Compound	Symmetry	System	Functional	Remark	Result	lab value
MgCd<sub>2</sub>ZnTe<sub>4</sub> (magnesium cadmium zinc telluride)	Pm	at 4.5 GPa	DFT-PBEsol	-	harmonic mean of the directional hole effective masses 0.240 m0	-
NbWS<sub>4</sub> (niobium tungsten sulfide)	-	nanosheet	r2SCAN+SOC	-	work function Φ 6.1 eV	-
HfPdSe<sub>4</sub> (hafnium palladium selenide)	P2/m	(100) biaxial strain, ε = -1.5%	rev-vdW-DF2	-	lattice constant a 5.991 Å; b 3.697 Å; lattice parameter c 6.075 Å; density 7.418 g cm⁻³; avg. NN distance r<sub>NN</sub> 2.584 Å; min. Pd–1NN distance 2.547 Å	-
W<sub>2</sub>Mo<sub>2</sub>S<sub>7</sub>Se	Cm	(100) biaxial strain, ε = +1.2%	PBE+D3(BJ)	-	mean atomic volume 18 Å³ per atom	-
HgCd<sub>3</sub>S<sub>3</sub>Se	P3m1	-	DFT-PBE	-	C<sub>13</sub> 33.99 GPa; C<sub>33</sub> 83.05 GPa; C<sub>44</sub> 13.75 GPa	-
Co<sub>2</sub>WCrO<sub>8</sub> (cobalt tungsten chromium oxide)	P2	-	DFT-PBE	-	net magnetization 0.2 Bohr magnetons per atom	-
Fe6CoPt	Amm2	-	EAM (force field)	-	G<sub>H</sub> 85.14 GPa; polycrystalline Young's modulus (Hill) 225.0 GPa; Poisson's ratio ν<sub>H</sub> in the Hill approximation 0.322; polycrystalline longitudinal sound velocity 5.516 km/s; polycrystalline shear wave velocity 2.829 km/s; Debye temperature from elastic constants 418.0 K	-
cubic CsCdCl<sub>3</sub>	-	(001) biaxial strain, ε = +1%	PBE0@PBE	-	calculated smallest direct gap 4.438 eV	unstrained CsCdCl3 (P63/mmc): optical gap 4.75 eV (optical absorption)
zinc-blende AlSb	-	(001) biaxial strain, ε = -1.2%	GW (G0W0 from PBE)	-	calculated smallest direct gap 2.084 eV	unstrained AlSb (zincblende, F-43m): smallest direct gap 2.22 eV
Ga<sub>4</sub>AlN<sub>5</sub> (gallium aluminum nitride)	I-4m2	-	DFT (r2SCAN)	without LO-TO splitting	top zone-centre optical mode 783 cm^-1	-
Sn<sub>2</sub>SSe	Pmn2<sub>1</sub>	-1% strain applied along the [001] axis	vdW-DF-C09	-	m<sub>e</sub>* 0.22 m0	-
RhSn	P213	-1% uniaxial strain along [110]	DFT (r2SCAN)	-	mean atomic volume 17 Å³ per atom	unstrained RhSn (P213): volume 16.92 Å³/atom (diffraction)